When caesium hydrogen sulfate in No. 11 is calculated with HSE06, the calculated E_g^dir is 7.58 eV and the calculated E_gap with SO coupling is 7.58 eV.

We ran r2SCAN on KMo2SbO8 in No. 2 and found that its calculated E_g^dir is 2.67 eV and its calculated E_gap with SO coupling is 2.61 eV.

When C2H10ClN2O2P in P21 is calculated with HSE06, the calculated E_g^dir is 6.91 eV and the calculated E_gap with SO coupling is 6.90 eV.

When Cs3Sb2Br3Cl6 in P-3m1 is calculated with HSE06, the calculated E_g^dir is 2.82 eV, the calculated E_gap with SO coupling is 2.39 eV and the calculated smallest direct gap including spin–orbit coupling (SOC) is 2.59 eV.

When CoAuF5 in C2/c is calculated with HSE06, the calculated E_g^dir is 2.13 eV and the calculated E_gap with SO coupling is 2.09 eV.

When CaMn2P2 (calcium manganese phosphide) in No. 139 is calculated with HSE06, the calculated E_g^dir is 1.23 eV.

When lutetium vanadate in No. 63 is calculated with HSE06, the calculated E_g^dir is 4.86 eV and the calculated E_gap with SO coupling is 4.82 eV. Experimentally, LuVO4 (I41/amd) has a band gap of 3.8 eV (single crystal) and a band gap of 3.76 eV (optical absorption).

When Cu2MgSiTe3S in No. 8 is calculated with HSE06, the calculated E_g^dir is 1.76 eV, the calculated E_gap with SO coupling is 1.60 eV and the calculated smallest direct gap including spin–orbit coupling (SOC) is 1.63 eV.